{"formula": "InTl2Li2", "sg": "I4/mmm", "xc": "r2SCAN meta-GGA", "average volume per atom [Å³ per atom]": 22.2}
{"formula": "ZrNaNSe", "sg": "Pmmn", "xc": "r2SCAN+rVV10", "average volume per atom [Å³ per atom]": 18.5}
{"formula": "Pd2HgZn", "sg": "P4/mmm", "xc": "DFT (PBEsol)", "average volume per atom [Å³ per atom]": 15.3}
{"formula": "SnAgPdLu", "sg": "F-43m", "xc": "r2SCAN meta-GGA", "average volume per atom [Å³ per atom]": 19.4}
{"formula": "Hg2BiPbF7", "sg": "P1", "xc": "HSE06 hybrid DFT", "average volume per atom [Å³ per atom]": 20.6}
{"formula": "Na3NbS4", "sg": "I-42m", "xc": "r2SCAN meta-GGA", "average volume per atom [Å³ per atom]": 28.2}
{"formula": "ZnGa2TiN4", "sg": "Pmn21", "xc": "r2SCAN meta-GGA", "average volume per atom [Å³ per atom]": 11.7}
{"formula": "NbSnS2", "sg": "P63/mmc", "xc": "r2SCAN meta-GGA", "average volume per atom [Å³ per atom]": 21.1, "measured": "volume 20.78 Å³/atom (diffraction)"}
{"formula": "NBrO3", "sg": "C2", "xc": "r2SCAN+D4", "average volume per atom [Å³ per atom]": 16.6}
{"formula": "YPtAs", "sg": "P63/mmc", "xc": "r2SCAN+rVV10", "average volume per atom [Å³ per atom]": 19.9}
{"formula": "In3Ti9H2", "sg": "R-3m", "xc": "r2SCAN meta-GGA", "average volume per atom [Å³ per atom]": 15.5}
{"formula": "Ti2C", "sg": "R-3m", "xc": "r2SCAN meta-GGA", "average volume per atom [Å³ per atom]": 13.2}
{"formula": "Tl2Ge2Te3", "sg": "R-3m", "xc": "r2SCAN+rVV10", "average volume per atom [Å³ per atom]": 29.6}
{"formula": "AlCsS2", "sg": "C2/c", "xc": "r2SCAN+rVV10", "average volume per atom [Å³ per atom]": 30.1}
{"formula": "GaCuGe2P4", "sg": "I-4", "xc": "r2SCAN+rVV10", "average volume per atom [Å³ per atom]": 19.2}
{"formula": "Pd4La3", "sg": "R-3", "xc": "r2SCAN meta-GGA", "average volume per atom [Å³ per atom]": 23.5}